Computed values

1. zinc-blende InP (F-43m), +2.4% uniaxial strain along [001]: GGA-PBEsol atomic volume 25.6 Å^3/atom [experimental value: unstrained InP (F-43m): volume 25.27 Å³/atom (diffraction)]
2. SrCuNiAs2 (I-4m2), +2.25% biaxial strain in the (110) plane, other dimensions held: GGA-PBEsol N(E) within ~0.2 eV of E_F 0.432 states/eV per atom, elastic strain energy 8.278 meV/atom, average in-plane stress (σ_xx + σ_yy)/2 (tensile > 0) 3.245 GPa
3. Ge7Si9 (Pm), +2.4% isotropic strain within the (010) plane: GGA-PBEsol (remark: doubtful: the gap is so narrow that the bands may be inverted) hole conductivity effective mass (directional harmonic mean) 0.140 m_0
4. SnGe (Cm): PET-OMAD-S (machine-learned potential) atomic volume 28.6 Å^3/atom
5. TiWNb5Ru7 (Amm2): r²SCAN formation enthalpy -0.25 eV atom⁻¹
6. Rb5Au3 (P3m1): GGA-PBE N(E) within ~0.2 eV of E_F 0.538 states/eV per atom
7. Sr2HfGeO6 (Fm-3m): r2SCAN+rVV10 formation enthalpy -3.16 eV atom⁻¹
8. Al2PAs (P3m1), same cell size and shape as Ga2PAs: PBEsol0 calculated energy band gap 2.55 eV
9. hexagonal close-packed Li: GGA-PBE atomic volume 20.2 Å^3/atom [experimental value: volume 21.34 Å³/atom (78 K, diffraction)]
10. LiAg7 (Fm-3m): LDA formation enthalpy -0.08 eV atom⁻¹
11. Sb2OTe2 (P4/nmm): LDA (remark: doubtful) N(E) within ~0.2 eV of E_F 0.061 states/eV per atom
12. AlGaZnO4 (R3m), -1.5% [11-20] uniaxial strain: GGA-PBE elastic strain energy 1.031 meV/atom, stress along the uniaxial loading direction (positive for tension) -1.974 GPa
13. Ti5NbC3N3 (P3m1): GGA-PBEsol (remark: doubtful: it includes the strain energy of another functional's geometry) formation enthalpy -1.38 eV atom⁻¹
14. PbSiH8 (Amm2): GGA-PBE (remark: doubtful: it relaxed to a cell whose proportions differ from the given one's by over 8%) atomic volume 10.7 Å^3/atom
15. SnSi3C2Ge2 (Cm), +2% [100] uniaxial strain: GGA-PBE atomic volume 17.3 Å^3/atom
16. ScIn4GaN6 (P3m1): SCAN hole conductivity effective mass (directional harmonic mean) 0.359 m_0
17. Sr2FeCoO6 (Fm-3m): LDA net magnetization 0.53 μ_B/atom [experimental value: SrFe0.5Co0.5O3 (alloy, Pm-3m): saturation moment per atom 0.6 μB]
18. Zn2GeSiN4 (P21), -1% [100] uniaxial strain: MACE-MPA-0 (machine-learned potential) atomic volume 11.2 Å^3/atom
19. Li3CoF6 (R-3): PET-OMat-S (machine-learned potential) stiffness matrix element C44 31.29 GPa, Poisson's ratio ν_H in the Hill approximation 0.310, polycrystalline P-wave velocity 5.052 km/s, shear sound speed (polycrystalline) 2.650 km/s, Debye characteristic temperature from elastic data 406.3 K
20. Li3LaPAs (P3m1): GW (G0W0@PBE) calculated energy band gap 0.79 eV
21. Cs2PdI6 (I4/mmm), -1% isotropic strain within the (001) plane: MACE-MPA-0 (machine-learned potential) (remark: without LO-TO splitting) highest phonon wavenumber at q = 0 (without LO–TO splitting) 197 cm^-1
22. Hf2Ti2C3N (R3m), pressure: 12 GPa: TPSS calculated energy band gap 0.00 eV
23. GeSc2Se2Te2 (Imm2), +0.5% [010] uniaxial strain: GGA-PBEsol a-axis length 5.592 Å, cell parameter along the b axis 5.718 Å, c lattice constant 11.12 Å, ρ 5.377 g/cc, mean NN distance 2.696 Å, shortest Sc–neighbor distance in the first coordination shell 2.605 Å
24. SnSi2O6 (C222): PBE0 calculated energy band gap 5.90 eV
25. TiMoGe2 (P-6m2), +0.8% isotropic strain within the (0001) plane: LDA atomic volume 15.3 Å^3/atom
26. Zn2SSe (P3m1), +1% biaxial strain in the (0001) plane: r²SCAN (remark: without LO-TO splitting) highest phonon wavenumber at q = 0 (without LO–TO splitting) 299 cm^-1
27. SnGeSeS3 (P1), -1.5% uniaxial strain along [001], other dimensions held: r2SCANh calculated minimum direct band gap 2.769 eV
28. Al2B4N3Sb3 (Amm2): rev-vdW-DF2 (remark: doubtful: it relaxed to a cell whose proportions differ from the given one's by over 8%) N(E) within ~0.4 eV of E_F 0.240 states/eV per atom
29. Cs2NaFeF6 (Fm-3m): GGA-PBE calculated energy band gap 1.92 eV
30. Ge2SiN4 (P21/m), +2.4% isotropic strain within the (001) plane: PET-OMAD-S+D3(BJ) (machine-learned potential) elastic strain energy 14.87 meV/atom, average in-plane stress (σ_xx + σ_yy)/2 (tensile > 0) 8.410 GPa
31. La2BiAlO6 (P4/mmm): GGA-PBE atomic volume 14.5 Å^3/atom
32. Pb2BiTaO6 (I4/m): GGA-PBE (remark: doubtful: it includes the strain energy of another functional's geometry) formation enthalpy -1.70 eV atom⁻¹